Computed values

Li2Mg2TlGaO6 [C2, No. 5] / hybrid DFT (HSE06) / density 6.080 g/cm³ / mean distance to the nearest neighbour 2.052 Å / lattice constant a 5.231 Å / lattice constant b 9.125 Å / lattice constant c 5.203 Å / β of the conventional cell 108.0 °
wurtzite MgSe [P63mc] / DFT (r2SCAN) / highest zone-centre vibration of the computed cell 308.9 cm⁻¹
CuAg [P6/mmm, No. 191], lattice parameters set to CuIn values / DFT (r2SCAN) / lowest optical phonon at the zone centre (negative if imaginary) -35.35 cm⁻¹
KTlI2 [R3m, No. 160] / hybrid DFT (HSE06) (remark: without LO-TO splitting) / highest zone-center phonon frequency 104 cm-1
ilmenite zinc metastannate, (0001) in-plane biaxial strain of +1.5% / rigid-ion Morse (force field) / volume 11.4 Å³/atom
HfSnPtS6 [P312, No. 149] / r²SCAN+rVV10 (remark: doubtful) / hole mass (harmonic mean over directions) 1.108 m_e
HfZrCu [P4/mmm, No. 123] / DFT (LDA) / volume 17.8 Å³/atom
LiLu2TaO6 [P21/c, No. 14] / MACE-MPA-0 (machine-learned potential) / volume 12.0 Å³/atom
Ag10InSn [C2/m, No. 12] / hybrid DFT (HSE06) / theoretical band gap 0.00 eV
TiSnS4 [P-3m1, No. 164], +2.25% biaxial strain parallel to (0001), zero out-of-plane strain / SOGGA11-X / theoretical band gap 3.01 eV
CaYAg2Ge2 [P-3m1] / hybrid DFT (HSE06) (remark: without LO-TO splitting) / highest zone-center phonon frequency 200 cm-1
Rb2CdF6 [Fm-3m, No. 225] / DFT (LDA) (remark: doubtful: a missing or small moment may come from starting with too little spin, or none) / theoretical band gap 0.00 eV
Cu2HgSiSe4 [I-42m, No. 121] / PET-OMAD-S (machine-learned potential) (remark: without LO-TO splitting) / highest zone-center phonon frequency 401 cm-1
Ba3CaTe4 [Cmmm] / DFT (r2SCAN) / lowest optical phonon at the zone centre (negative if imaginary) 44.17 cm⁻¹ / mean lattice thermal conductivity at 300 K 3.136 W/(m K) / mean lattice thermal conductivity at 300 K with a single isotope of each element 3.165 W/(m K)
tungsten monohydride [P63/mmc, No. 194], (0001) in-plane biaxial strain of -4.5% / hybrid DFT (HSE06) (remark: without LO-TO splitting) / highest zone-center phonon frequency 1150 cm-1
Cd3HgZn2Te6 [P3m1], at 1.5 GPa / PET-OMat-S (machine-learned potential) (remark: without LO-TO splitting) / highest zone-center phonon frequency 184 cm-1
TaPtNi2 [I4/mmm, No. 139] / DFT-PBEsol / lowest optical phonon at the zone centre (negative if imaginary) 111.9 cm⁻¹
Ru3Ir [Pmm2, No. 25] / PET-OMat-S (machine-learned potential) / energy relative to the P63/mmc structure 8.85 meV/atom
Ga2AlB3N2Sb4 [Cm, No. 8] / DFT (r2SCAN) / lowest optical phonon at the zone centre (negative if imaginary) 46.42 cm⁻¹
K4Br2IClF4 [Amm2, No. 38] / hybrid DFT (HSE06) / theoretical band gap 3.15 eV
Ti3InAl2 [P4/mmm, No. 123] / DFT (r2SCAN) / phonon-limited resistivity at 300 K 17.1 μΩ cm
AlIn5As6 [P-31m, No. 162] / MS1 / theoretical band gap 0.00 eV
Tl4Bi [P-3m1] / DFT (r2SCAN) / volume 30.7 Å³/atom
ordered Sn0.25Ge0.25Si0.5O2 [P2/m, No. 10] / DFT (r2SCAN) / volume 9.2 Å³/atom
HfPt2Se4Te2 [P-3m1, No. 164] / HISS / theoretical band gap 0.00 eV
rock-salt strontium oxide, under 4 GPa / PET-OMat-S (machine-learned potential) / volume 16.9 Å³/atom; vs experiment: SrO (Fm-3m) at ambient pressure: volume 17.19 Å³/atom (298 K, diffraction)
copper(III) fluoride [P6322, No. 182], (10-10) in-plane biaxial strain of -1% / PET-MAD-S 1.6 (machine-learned potential) / energy relative to the unstrained cell 0.950 meV/atom / mean in-plane stress, positive in tension -1.469 GPa
TiPdSi [P-62m, No. 189] / DFT (LDA) (remark: doubtful: it includes the strain energy of another functional's geometry) / formation energy -0.88 eV/atom
SrAg6F8 [R-3, No. 148] / DFT (r2SCAN) (remark: doubtful: it relaxed to a cell whose proportions differ from the given one's by over 8%) / lowest optical phonon at the zone centre (negative if imaginary) 30.83 cm⁻¹ / mean electronic relative permittivity 3.393 / long-wavelength refractive index (mean over directions) 1.842
wurtzite GaN [P63mc], +2% biaxial strain in the (10-10) plane / GAM / energy relative to the unstrained cell 9.468 meV/atom / mean in-plane stress, positive in tension 6.340 GPa
ReRhCoSi [F-43m, No. 216], lattice parameters set to MnRhCoSi values / DFT-PBEsol / lowest optical phonon at the zone centre (negative if imaginary) -36.90 cm⁻¹
La3Y3InGa2Ge3 [C2, No. 5] / DFT-PBEsol / volume 25.3 Å³/atom